1. Ni2In-type MnFeGe (P63/mmc): LDA magnetic moment per atom 1.17 μ_B/atom
2. MgMnZn (P4/nmm): PBEsol density of electronic states g(E) within roughly 0.2 eV on either side of the Fermi level 0.583 states/eV per atom, modulus of rigidity (Hill average) 48.02 GPa, E_VRH 122.1 GPa, second-order elastic constant C11 178.2 GPa, second-order elastic constant C12 39.46 GPa, second-order elastic constant C13 69.39 GPa
3. CrWF6 (R-3): r²SCAN (remark: doubtful: a missing or small moment may come from starting with too little spin, or none) magnetic moment per atom 0.50 μ_B/atom
4. rhombohedral double perovskite BiBa2SbO6: PBEsol calculated Eg (direct) 2.694 eV
5. ordered Cd0.4Hg0.6Te (I-4m2, No. 119): LDA calculated energy band gap 0.00 eV
6. Ni4SnS4 (I-42m, No. 121): r²SCAN calculated energy band gap 0.00 eV
7. GaSnAgF6 (P3, No. 143): HSE06+BSE binding energy Eb of the lowest-energy direct exciton 2.107 eV, lowest bright exciton energy 4.490 eV, RI at 589 nm (incl. excitons) 1.911
8. PtTiZrHfS8 (P2/m, No. 10): rev-vdW-DF2 (remark: doubtful: the gap is so narrow that the bands may be inverted) orientationally averaged effective hole mass (harmonic average) 0.366 mₑ
9. NbLaO4 (I41/amd, No. 141): HSE06 bulk elastic modulus 117 GPa [measured: NbLaO4 (C2/c): bulk modulus 111 GPa (high-pressure study to 3.3 GPa)]
10. CuClI (P-1): r2SCAN+D3(BJ) maximum first-shell Cl–neighbour separation r_max 2.310 Å
11. Ir6CrZr (P4/mmm, No. 123), on the lattice of VCrIr6: HSE06 magnetic moment per atom 0.20 μ_B/atom
12. C11H7N (P21, No. 4): HSE06+D3 unit cell dimension a 3.991 Å, unit cell dimension b 13.52 Å, unit-cell edge length c 7.359 Å, ρ 1.304 g/cm3, average nearest-neighbor distance 1.140 Å, conventional unit cell angle β 100.7 deg
13. Ag2GeS3 (Cmc21), -3.6% uniaxial strain along [010]: r²SCAN total energy per atom referenced to zero strain 3.896 meV atom⁻¹, applied uniaxial stress (σ > 0 for tension) -1.517 GPa
14. LuScNi2Ga4 (Amm2): WC density of electronic states g(E) within roughly 0.2 eV on either side of the Fermi level 0.375 states/eV per atom
15. AuS2Cl (C2221), on the lattice of AuS2Br: rev-vdW-DF2 calculated Eg (direct) 1.151 eV
16. MoNi7 (Fm-3m), -3% biaxial strain in the (001) plane: r²SCAN ρ 9.705 g/cm3, average nearest-neighbor distance 2.429 Å, shortest Mo–neighbor distance in the first coordination shell 2.429 Å, maximum first-shell Mo–neighbour separation r_max 2.515 Å, out-of-plane strain ε⊥ for the (001) orientation 3.795 %
17. NbSi2O6 (P-31m, No. 162), -0.75% uniaxial strain along [0001]: PBEsol density of electronic states g(E) within roughly 0.2 eV on either side of the Fermi level 0.561 states/eV per atom, total energy per atom referenced to zero strain 0.460 meV atom⁻¹, applied uniaxial stress (σ > 0 for tension) -2.357 GPa
18. ordered NiGe0.5Si0.5 (P21, No. 4): LDA (remark: doubtful: it includes the strain energy of another functional's geometry) ΔHf -0.34 eV atom⁻¹
19. Ga7Ti (Fm-3m, No. 225), -0.5% biaxial strain in the (001) plane: r²SCAN ρ 6.745 g/cm3, average nearest-neighbor distance 2.847 Å, shortest Ga–neighbor distance in the first coordination shell 2.847 Å, maximum first-shell Ga–neighbour separation r_max 2.862 Å, out-of-plane strain ε⊥ for the (001) orientation 0.556 %
20. ZnCuS2O8 (C2/m, No. 12), +2.25% biaxial strain in the (001) plane: SevenNet-l3i5 (machine-learned potential) mean atomic volume 12.0 Å^3/atom
21. C12H12S4 (P21/c, No. 14), at 1 GPa: PET-MAD-S 1.6+D3(BJ) (machine-learned potential) (remark: without LO-TO splitting) maximum zone-center phonon frequency (no LO-TO splitting) 3112 cm⁻¹
22. Zn2Ag3F7 (I4/mmm, No. 139): PBEsol mean atomic volume 13.2 Å^3/atom
23. Cs2InCrCl6 (Fm-3m), on the lattice of Cs2InCrBr6: PBEsol magnetic moment per atom 0.30 μ_B/atom
24. MgNi2Al (Fm-3m): HSE06 mean atomic volume 12.6 Å^3/atom